compound; space group; system; method; remark; computed bandgap energy [eV]; lab value
Sn4Pb2STe5; P3m1; ε_[11-20] = -1.5%, uniaxial; HSE06; doubtful: the cells may differ in a second way, such as a distortion that only some of them made, so their differences needn't come from the stated change; 0.43; -
K2NiF4-type Ca2SiO4; I4/mmm; at 4 GPa; r²SCAN; -; 4.86; -
Mg5ZnS4Te2; P3m1; -; HSE06; -; 1.73; -
In3GaPAs3; P3m1; +1.5% (0001) biaxial strain; PBE0; -; 1.08; -
ruthenium tetroxide; C2/c; -; DSH; -; 5.71; -
TaMo3Se8; P-6m2; -; r2SCAN+D3(BJ); -; 0.00; -
Cs2AuBi; Cmcm; +1.5% (001) biaxial strain; HSE06; -; 1.28; -
W3S2Se2Te2; P3m1; -; r²SCAN; doubtful: the gap is so narrow that the bands may be crossed or inverted; 0.03; -
n = 2 Ruddlesden–Popper Ba3Hf2S7; -; +3.6% [110]/[001] shear strain; HSE06; -; 1.46; -
MgCu2TiSe4; I-4; cell parameters taken from MgCu2TiS4; HSE06; -; 1.90; -
C13H10N4Te5; C2; +1.5% biaxial strain in the (010) plane; rVV10; -; 1.09; -
RbCrS2O8; P-3; +3.6% shear strain between [0001] and [1-100]; TASK; -; 2.51; -
InSb4S7; P-3m1; -; MS2; -; 0.00; -
Zr4P3O; Cmmm; +2.4% [001]/[010] shear strain; LDA; -; 0.00; -
C6H9N3S2; P21; -1.2% (001) biaxial strain; HSE12; -; 3.16; -
InAl2N3; Amm2; -; DD-RSH-CAM; -; 3.11; -
HgCdSTe; R3m; -; M08-SO; -; 1.56; -
Ag2HfSeO6; Fm-3m; cell parameters taken from Ag2HfTeO6; r2SCANh; -; 2.10; -
barium magnesium fluoride; Cmcm; +3% strain along the [010] axis, no transverse cell relaxation; TM; -; 6.67; unstrained BaMgF4 (Cmc21): optical gap 9.5 eV (absorption onset from transmission and excitation spectra)
Ir2CoPdSi2; P3m1; -; SOGGA; -; 0.00; -
YGaSn; P6/mmm; -; AM05; -; 0.00; -
Sr2ScNbO6; P4/mcc; -; HSE06; -; 4.31; -
CdSnAs2; Ama2; -1.5% biaxial strain in the (001) plane; HSE06; doubtful; 0.28; unstrained CdSnAs2 (chalcopyrite, I-42d): band gap 0.26 eV (298 K)
In2GaAlN4; Imm2; -1% biaxial strain in the (001) plane; HSE06; -; 1.44; -